{"formula": "(100)-oriented ThCoSi3 surface", "sg": "No. 107", "case": "film thickness 8.3 Å", "xc": "r2SCAN+rVV10", "computed band gap [eV]": 0.00}
{"formula": "In2GaAl3N6", "sg": "No. 8", "xc": "HSE06", "computed band gap [eV]": 2.82}
{"formula": "(10-10)-oriented Pb2CdS2Se surface", "sg": "No. 164", "case": "film thickness 3.6 Å", "xc": "LDA", "computed band gap [eV]": 0.32}
{"formula": "Li3Ag", "sg": "Fm-3m", "case": "(110) surface, 4.5 Å film", "xc": "PBE+D4", "computed band gap [eV]": 0.00}
{"formula": "Sb8Se6Te3S3", "case": "2D form", "xc": "HSE06", "remark": "doubtful: a label or description may not fit the structure that was computed", "computed band gap [eV]": 1.10}
{"formula": "indium monoantimonide (InSb)", "case": "(110) face, film thickness 9.2 Å", "xc": "r²SCAN", "computed band gap [eV]": 0.99, "lab value": "bulk InSb (zincblende, F-43m): band gap 0.18 eV (298 K)"}
{"formula": "Ga8AlInAs10", "sg": "No. 81", "xc": "PBE+D3(BJ)", "computed band gap [eV]": 0.41}
{"formula": "In2Al5AsSb3P3", "sg": "No. 8", "xc": "r²SCAN", "computed band gap [eV]": 0.94}
{"formula": "Li4Zn4AsP3", "sg": "P-43m", "xc": "PBE", "computed band gap [eV]": 1.05}
{"formula": "caesium lead bromide (CsPbBr3)", "sg": "No. 62", "xc": "HSE06@PBE", "computed band gap [eV]": 3.57}
{"formula": "rhombohedral caesium germanium bromide", "xc": "GW (G0W0@LDA)", "computed band gap [eV]": 2.29}
{"formula": "Zr3TaSe8", "sg": "No. 10", "case": "2D form, layer count 2", "xc": "optB88-vdW", "computed band gap [eV]": 0.00}
{"formula": "beta-lithium orthophosphate", "xc": "PBE+U", "computed band gap [eV]": 6.09, "lab value": "Li3PO4 (Pnma): optical gap 8.37 eV (single crystal, 78 K, optical absorption edge at K = 100 cm-1)"}
{"formula": "NiAg", "case": "slab cut parallel to the (110) plane, around 8 angstroms thick, outermost silver swapped out for gold", "xc": "PBE", "computed band gap [eV]": 0.00}
{"formula": "SnGe3S4", "sg": "No. 6", "xc": "PBE0@PBE", "computed band gap [eV]": 1.99, "lab value": "Ge0.75Sn0.25S (Pnma): band gap 1.4 eV (nanostructure, diffuse reflectance)"}
{"formula": "TaNbW2S5O3", "sg": "Cm", "xc": "TPSS", "computed band gap [eV]": 0.00}
{"formula": "(10-10)-oriented Ni6Ge2P surface", "sg": "No. 189", "case": "film thickness 5.3 Å", "xc": "PBEsol", "computed band gap [eV]": 0.00}
{"formula": "SnGe2", "sg": "P-3m1", "xc": "PBEsol", "computed band gap [eV]": 0.00}
{"formula": "(001)-oriented Ba2HfO4 surface", "sg": "No. 139", "case": "film thickness 6.8 Å", "xc": "HSE06@PBE", "computed band gap [eV]": 3.89}
{"formula": "rocksalt scandium monoarsenide", "xc": "PBEsol", "computed band gap [eV]": 0.00, "lab value": "band gap 0 eV (metallic, no gap)"}
{"formula": "CdZn3Se3Te", "sg": "No. 25", "xc": "LDA", "computed band gap [eV]": 0.47}
{"formula": "indium monoarsenide (InAs)", "case": "slab cut parallel to the (110) plane, ~9 Å thick", "xc": "GLLB-SC", "computed band gap [eV]": 1.61}
{"formula": "Cs2CaHgF6", "sg": "Fm-3m", "xc": "rSCAN", "computed band gap [eV]": 4.08}
{"formula": "(010)-oriented Al4P2AsSb surface", "sg": "No. 8", "case": "film thickness 4.1 Å", "xc": "r2SCAN+rVV10", "computed band gap [eV]": 2.26}
{"formula": "α-platinic oxide", "sg": "No. 164", "case": "2D form, 1 ML", "xc": "PBE+D3(BJ)", "computed band gap [eV]": 1.69, "lab value": "PtO2 (P-3m1): band gap 1.3 eV (film, optical)"}
{"formula": "sodium iron arsenide (NaFeAs)", "sg": "No. 129", "case": "(100) face, film thickness 3.9 Å", "xc": "LDA", "remark": "doubtful", "computed band gap [eV]": 0.00}
{"formula": "Zn2Al3", "case": "(010) film, about 14 Å thick ({110} on the underlying cubic axes), with Sn for the outermost Al", "xc": "PBE", "computed band gap [eV]": 0.00}
{"formula": "WMoS2Se2", "sg": "No. 8", "case": "2D form, layer count 2", "xc": "HSE06@PBE", "computed band gap [eV]": 1.69, "lab value": "WMoS2Se2 (alloy, P63/mmc): optical gap 1.74 eV (nanostructure, UV-Vis absorbance)"}
{"formula": "Sn3CGe2", "sg": "No. 156", "xc": "r²SCAN", "computed band gap [eV]": 0.00}
{"formula": "mercury(II) selenide (HgSe)", "case": "slab cut parallel to the (110) plane, around 9 angstroms thick, outermost selenium swapped out for sulfur", "xc": "HSE06", "computed band gap [eV]": 1.30}
{"formula": "(11-20)-oriented Rb2PdC2 surface", "sg": "No. 164", "case": "film thickness 5.3 Å", "xc": "HSE06@PBE", "computed band gap [eV]": 1.57, "lab value": "Rb2PdC2 (P-3m1): optical gap 2.77 eV (at the absorption edge's inflection point, at an unstated temperature, by diffuse reflectance, on a powder)"}
{"formula": "tribarium silicate (Ba3SiO5)", "sg": "No. 140", "xc": "SCAN", "computed band gap [eV]": 3.88}